Calculated properties

With r²SCAN, we obtain for rhombohedral ZnInF₆ (R-3, rhombohedral) (+3.6% shear strain between [0001] and [1-100]) (remark: without LO-TO splitting) a maximum zone-center phonon frequency (no LO-TO splitting) of 549 cm-1.
With GGA-PBEsol, we obtain for Sr2MoWO8 (I-4) a bulk modulus B of 72 GPa.
Calculations on tetragonal ScInAl₂N₄ (P-4m2, tetragonal) with rSCAN yield a volume per atom of 13 Å³/atom.
Calculations on tetragonal ScPtCu (I4mm, tetragonal) with HSE (remark: doubtful: it includes the strain energy of another functional's geometry) yield a formation energy per atom of -0.9 eV/atom.
Calculations on Cd2Zn4SeTe5 (P3m1) with r²SCAN yield a formation energy per atom of -0.6 eV/atom.
Calculations on orthorhombic Ta₂RuAl (Immm, orthorhombic) (on the lattice of Mo2RuAl) with r²SCAN yield a D(E) averaged from about 0.2 eV below to about 0.2 eV above E_F of 0.581 states/eV per atom, an average Fermi velocity of 4.417 10⁵ m/s, a polarization-averaged intraband plasma energy of 5.081 eV and a (ρλ)_avg over directions of 9.989 10⁻¹⁶ Ω m².
With HSEsol, we obtain for orthorhombic zinc metavanadate (Amm2, orthorhombic) (at 4 GPa) a calculated bandgap of 3.2 eV. In experiments on ZnV2O6 (C2/m) at ambient pressure, the band gap is 2.09 eV (powder, diffuse reflectance).
With r²SCAN, we obtain for rhombohedral MgCdSeTe (R3m, rhombohedral) (at 4 GPa) a volume per atom of 28 Å³/atom.
With HSE, we obtain for tetragonal ordered In₀.₇₅Al₀.₂₅P (I-42m, tetragonal) (remark: without LO-TO splitting) a maximum zone-center phonon frequency (no LO-TO splitting) of 419 cm-1.
Calculations on triclinic CdAlGaSe₃Te (P1, triclinic) with r²SCAN yield a mean high-frequency relative permittivity of 6.420 and a n_avg (long-wavelength limit, mean over directions) of 2.534.
Calculations on cubic BaSrGe₂O₆ (Fm-3m, cubic) with MACE-MPA-0 (machine-learned potential) yield a volume per atom of 12 Å³/atom.
With HSE, we obtain for tetragonal HfTaAg (P4/nmm, tetragonal) (remark: without LO-TO splitting) a maximum zone-center phonon frequency (no LO-TO splitting) of 177 cm-1.
Calculations on rhombohedral In₄GaSb₃As₂ (R3m, rhombohedral) with N12 yield a volume per atom of 31 Å³/atom.
With HSE06+D3(BJ), we obtain for TlSnSe3 (P-31m) a D(E) averaged from about 0.2 eV below to about 0.2 eV above E_F of 0.051 states/eV per atom.
With HSE, we obtain for rhombohedral Ga₃AlPAs₃ (R3m, rhombohedral) a lattice constant a of 3.980 Å, a unit-cell parameter c of 39.01 Å, a ρ_calc of 4.580 g/cc, a ⟨d_NN⟩ of 2.422 Å, a shortest As–neighbor distance in the first coordination shell of 2.443 Å and a longest As–neighbour distance in the first coordination sphere of 2.462 Å.
Calculations on tetragonal ordered Mg₀.₄Cd₀.₆Se (I-4m2, tetragonal) with PET-OMAD-S (machine-learned potential) yield a volume per atom of 27 Å³/atom.
Calculations on tetragonal YSc₃Ag₄ (P4/mmm, tetragonal) with GGA-PBEsol yield a volume per atom of 20 Å³/atom.
Calculations on La3In2Ge (P-3m1) with HSE yield a D(E) averaged from about 0.2 eV below to about 0.2 eV above E_F of 0.376 states/eV per atom.
Calculations on orthorhombic Y₂ScInN₄ (Cmmm, orthorhombic) with r²SCAN yield a volume per atom of 13 Å³/atom.
Calculations on trigonal selenium (P3₁21, trigonal) (+1.12% shear strain between [0001] and [1-100]) with GW (G₀W₀@HSE06) yield a calculated bandgap of 1.9 eV. Experimentally, unstrained Se (P3121) has a band gap of 1.86 eV.
Calculations on tetragonal PdIn₂ (I4/mcm, tetragonal) with HISS+SOC (remark: doubtful) yield a D(E) averaged from about 0.2 eV below to about 0.2 eV above E_F of 0.316 states/eV per atom.
With HISS, we obtain for Y4Sn2N (I4/mmm) (on the lattice of Y4Ge2N) a calculated bandgap of 0.0 eV.
Calculations on orthorhombic Sc₂Ni₂Ge (Immm, orthorhombic) with GGA-PBEsol yield a Debye temperature Θ_D from the average sound velocity of 366.8 K.
With DD-r2SCANH, we obtain for Bi4Sb2S3 (P-3m1) a calculated bandgap of 0.7 eV.